crystal, space group, case, functional, remark, result, lab value
AlGaIn₆N₈, "P3m1, trigonal", "neutral N vacancy (site 3 of 4), periodic cell with 32 atoms", DFT-PBEsol, -, mean radial shift ⟨Δr⟩ of the defect's first neighbours (negative if inward) -0.019 Å; displacement d_max of the most displaced host atom 0.220 Å, -
ordered SnS₀.₅Se₀.₅, "Pmn2₁, orthorhombic", -, DFT-PBE, -, ΔHf -0.44 eV atom⁻¹, -
MoGeSi, "Cmcm, orthorhombic", "(001) surface, 7.0 Å thick", DFT-PBE, -, work function 4.22 eV, -
TiS₂, "I4̄2d, tetragonal", -, PET-OMat-S (machine-learned potential), -, ΔHf -1.06 eV atom⁻¹, "TiS2 (P-3m1): formation enthalpy = -407 kJ/mol, or -1.406 eV/atom (powder, thermochemical tables of Kubaschewski et al.)"
InCuPI, "R3m, rhombohedral", "(112̄0) surface, 6.2 Å thick", DFT-PBE, -, ionization potential 4.96 eV, -
ZnCdSSe, "P3m1, trigonal", "(112̄0) surface, 6.2 Å thick", PBE0@PBE, -, theoretical minimum direct band gap 3.676 eV, "Cd0.5Zn0.5S0.5Se0.5 (wurtzite, P63mc): band gap = 2.45 eV (film, 300 K, optical transmission)"
Rb₄HCl₃, "P4/mmm, tetragonal", "(110) surface, 6.5 Å thick", DFT-PBE, -, EA 0.84 eV, -
Ba2PbO4, Pbam, -, DFT-PBE, -, theoretical bandgap 1.12 eV, "Ba2PbO4 (tetragonal, I4/mmm): band gap = 1.7 eV (powder)"
WHfO₄, "P1̄, triclinic", "(100) surface, 5.0 Å thick", DFT-PBE, -, ionization potential 3.48 eV, -
AlNi, "P2₁3, cubic", "(001) surface, 11.6 Å thick", DFT-PBE, -, surface formation energy 1.78 J m⁻², -
Cd₇ZnS₄Se₃Te, "Pm, monoclinic", -, DFT-PBEsol, doubtful: it includes the strain energy of another functional's geometry, ΔHf -0.56 eV atom⁻¹, -
w-BN, -, "(112̄0) surface, 6.4 Å thick", non-SCC DFTB+LJ (tight binding), -, surface formation energy 1.50 J m⁻², -